Formula & Space group & Case & Functional & Remark & Result & experiment \\
\hline
Ti2NCl & P-6m2 & - & DFT-PBE & - & volume 12.5 Å³ per atom & - \\
HfSiGe2 & P3m1 & - & DFT-PBEsol & doubtful: it includes the strain energy of another functional's geometry & formation energy 0.37 eV per atom & - \\
Na4VO4 & I-4 & - & DFT-PBE & doubtful: it includes the strain energy of another functional's geometry & formation energy -1.84 eV per atom & - \\
ScBiSe2Te & - & 2D sheet & DFT-HSE06 & doubtful & electron affinity 4.66 eV & - \\
Ga & I-43d & - & DFT (LDA) & - & density of states within about 0.2 eV of the Fermi level 0.412 states/eV per atom & - \\
InSc3N4 & P-6m2 & +1.5% shear strain between [11-20] and [0001] & PBE+D3(BJ)-ATM & - & computed smallest direct gap 1.300 eV & - \\
CdH2O2 & - & sheet & DFT-PBE & - & electron affinity 2.24 eV & - \\
Pb6S3SeTe2 & C2/m & +0.8% uniaxial strain along [100] & DFT-PBE & - & lattice constant a 14.72 Å; lattice constant b 4.388 Å; lattice constant c 12.47 Å; density 7.645 g/cm³; mean distance to the nearest neighbour 3.057 Å; shortest distance from Te to its first shell of neighbours 3.223 Å & - \\
LaAgOS & P3m1 & - & r²SCAN+D3(BJ)-ATM & - & volume 21.9 Å³ per atom & LaAgOS (P4/nmm): volume 18.74 Å³/atom (diffraction) \\
Cu3Zn2Al5 & Cm & +2.4% uniaxial strain along [001], other dimensions held & PBEsol+D3(BJ) & - & computed band gap 0.00 eV & - \\
Zn3SeTe2 & Cmc21 & +4.5% biaxial strain in the (001) plane & Stillinger-Weber (force field) & - & volume 27.8 Å³ per atom & - \\
Pb2HfTiO6 & P4mm & at 5 GPa & DFT-PBE & - & computed band gap 1.71 eV & - \\